With SCAN, we obtain for ordered TiSi₀.₅Ge₀.₅ [Pmmm] ((001)-plane biaxial strain: +2%) a calculated VBM–CBM gap of 0.00 eV.
Calculations on Sn3TiS2Se6 [P-3m1] with PET-OMAD-S+D3(BJ) (machine-learned potential) yield a lowest optical phonon frequency at Γ (imaginary shown as negative) of 23.79 cm⁻¹.
Calculations on hexagonal Pd₂Si ([1-100] axis strained uniaxially by +1.2%) with DFT (r2SCAN) yield an average volume per atom of 14.2 Å³ per atom. Experimentally, unstrained Pd2Si (P-62m) has a volume of 13.94 Å³/atom (diffraction).
Calculations on cubic CdSe [F-43m] with GW (G0W0 from PBE) yield a calculated VBM–CBM gap of 1.27 eV. In the lab, it shows a band gap of 1.7 eV (zincblende, 300 K).
Calculations on ordered Ta₀.₅Nb₀.₅Fe₂In [R-3m] with DFT-PBE yield a cell parameter a of 4.329 Å, a cell length c of 21.21 Å, a crystal density of 10.52 g/cm³, a ⟨dNN⟩ of 2.649 Å, a min. Ta–1NN distance of 2.647 Å and a first-shell Ta bond distance (max.) of 2.650 Å.
Calculations on Al2 N1 P1 [P-6m2] with DFT-PBE (remark: doubtful) yield a direction-averaged hole mass mh (harmonic mean) of 1.210 m₀.
With DFT-PBEsol, we obtain for Se4 Sn1 Ti1 [Imma] ((001)-plane biaxial strain: -0.75%) a calculated VBM–CBM gap of 0.00 eV.
With PBE+D3(BJ), we obtain for ordered PtS₀.₅Se₀.₅Te [P3m1] an average volume per atom of 21.4 Å³ per atom.
Calculations on Br1 P1 Sn1 [P3m1] (fixed SnAsBr cell) with r2SCAN+rVV10 yield a lowest optical phonon frequency at Γ (imaginary shown as negative) of -26.22 cm⁻¹.
With WC, we obtain for Ga1 N3 Sc1 Y1 [P3m1] ((0001)-plane biaxial strain: +1.5%) a direction-averaged hole mass mh (harmonic mean) of 0.596 m₀, a strain energy per atom of 6.596 meV atom⁻¹ and an average in-plane stress (σxx + σyy)/2 (tensile > 0) of 6.300 GPa.
With DFT (LDA), we obtain for InGaSeTe [R3m] a lowest optical phonon frequency at Γ (imaginary shown as negative) of 41.99 cm⁻¹.
With HSE06@PBE, we obtain for C1 Si1 [P6₃mc] a calculated minimum direct energy gap of 4.133 eV. Experiment gives C1 Si1 (cubic, F-43m) a smallest direct gap of 6.0 eV (300 K).
With GFN1-xTB (tight binding), we obtain for BC8 Si an average volume per atom of 20.2 Å³ per atom. When Si (Ia-3) is measured, the volume is 18.26 Å³/atom (diffraction).
With DFT (r2SCAN), we obtain for ordered Hf₀.₂₅Zr₀.₅Ti₀.₂₅Si [Pm] ((001)-plane biaxial strain: -2%) a cell parameter a of 6.724 Å, a unit-cell edge length b of 3.672 Å, a cell length c of 10.55 Å, a crystal density of 6.644 g/cm³, a ⟨dNN⟩ of 2.527 Å and a min. Zr–1NN distance of 2.648 Å.
With DFT (r2SCAN), we obtain for ordered Sn₀.₅Ge₀.₅Te [Imma] a total energy with respect to the R-3m-ordered phase of 11.90 meV atom⁻¹.
With WC, we obtain for 2H-CuGaO2 [P63/mmc] a lowest optical phonon frequency at Γ (imaginary shown as negative) of 45.41 cm⁻¹.
With DFT (r2SCAN), we obtain for a sheet of Bi1 Cl1 In1 P1 (remark: doubtful) an ionization potential (IP) of 5.11 eV.
Calculations on Se2 Te2 V1 W1 [P-6m2] (fixed TaWSe₂Te₂ cell) with rev-vdW-DF2 yield a ⟨dNN⟩ of 2.638 Å and a mean distance d_avg of the 6 nearest atoms from the V site of 2.544 Å.
With PET-OMat-S (machine-learned potential), we obtain for Be1 Hg2 Te3 [Imm2] a G_Hill of 17.77 GPa and a VRH Young's modulus of 46.26 GPa.
With DFT-PBE, we obtain for B1 Ga1 P2 [R3m] ((0001)-plane biaxial strain: +1.6%) a direction-averaged hole mass mh (harmonic mean) of 0.249 m₀, a strain energy per atom of 5.675 meV atom⁻¹ and an average in-plane stress (σxx + σyy)/2 (tensile > 0) of 3.467 GPa.
With Tersoff (force field), we obtain for SiGe7 [P-43m] (-1% biaxial strain in the (001) plane) an average volume per atom of 22.0 Å³ per atom.
With DFT-PBE, we obtain for LiAgGeO3 [Pmm2] (+1% uniaxial strain along [001]) a first-shell Ag bond distance (max.) of 2.509 Å and a mean transverse strain ε_trans of -0.179 %.
Calculations on rock-salt HfN with RPBE (remark: without LO-TO splitting) yield a top zone-centre optical mode of 474 cm⁻¹.
With PW91, we obtain for Ca1 Mn1 Si1 [P4/nmm] a magnetization M of 0.65 μB per atom.
Calculations on Hf1 O4 Si1 [F-43m] with DFT-PBE yield a calculated minimum direct energy gap of 4.766 eV.
Calculations on HfZrTiTe6 [R3] with DFT (LDA) yield a N(E) within ~0.2 eV of EF of 0.404 states/eV per atom.
With DFT (LDA), we obtain for Pd1 Si2 Ti1 [P4/mmm] an average volume per atom of 13.6 Å³ per atom.
Calculations on Co2 Si2 Zr1 [I4/mmm] ((001)-plane biaxial strain: -3%) with DFT-PBEsol yield a lattice strain perpendicular to the (001) planes of 2.272 %.
Calculations on ordered CsAuI₁.₅Cl₁.₅ [Fmm2] with DFT-PBEsol yield a calculated VBM–CBM gap of 0.62 eV.
Calculations on Hg2HfSe4 [I-4] with HSEsol yield a calculated minimum direct energy gap of 2.273 eV.
Calculations on Ga1 In1 O3 [Cm] ([001] axis strained uniaxially by +2%) with PBE0@PBE yield a calculated minimum direct energy gap of 3.514 eV. In the lab, unstrained Ga1 In1 O3 (β-Ga2O3 type, C2/m) shows a band gap of 3.3 eV (approximate).
With DFT-PBE, we obtain for C1 N1 Ta1 W1 [Pmm2] ([001] axis strained uniaxially by -1.5%) a first-shell Ta bond distance (max.) of 2.243 Å and a mean transverse strain ε_trans of 0.339 %.